Calculated properties

stannite Cu2ZnSiTe4 (space group No. 121) by r2SCAN+rVV10 => formation energy -0.21 eV/atom
Sr8P5I (space group I-4) by HSE06 => calculated least direct gap 2.39 eV
(011) Y3Cu2Ga9 surface (space group No. 71) by r²SCAN => surface energy 1.04 J/m2
Fe4O5 (space group No. 63) by r²SCAN => formation energy -1.50 eV/atom
Ho2Tm2Co3 (space group No. 166) by r²SCAN (remark: 4f moments left out) => largest atomic moment 1.24 μB, magnetisation 0.00 T, size of the spin polarisation at Fermi level 0.00 %, lead of parallel spins over the best other order -51 meV per magnetic atom
CoRu6Si (space group No. 123) by r²SCAN => density 11.01 g/cm³, energy above competing phases 225 meV/atom, cohesive energy 5.84 eV/atom, states at Fermi level 0.98 per eV per atom
NaPb2BiO6 (space group R3) by r²SCAN => volume 14.5 Å³/atom
body-centered cubic vanadium metal by r2SCAN+rVV10 => bulk modulus 198 GPa [lab value: bulk modulus = 162 GPa]
Pb4Zr3TiO12 (space group Pm) by r²SCAN => formation energy -2.66 eV/atom
Sr4Ti3O10 (space group I4/mmm) by r2SCAN+rVV10 => density 5.11 g/cm³, energy above competing phases 0 meV/atom, cohesive energy 6.49 eV/atom
Rb2TeSe4 (space group No. 12) by r2SCAN+rVV10 => bulk modulus 21 GPa
CuSb3 (space group R-3m) by r2SCAN+rVV10 => shear modulus 29 GPa, Young's modulus 78 GPa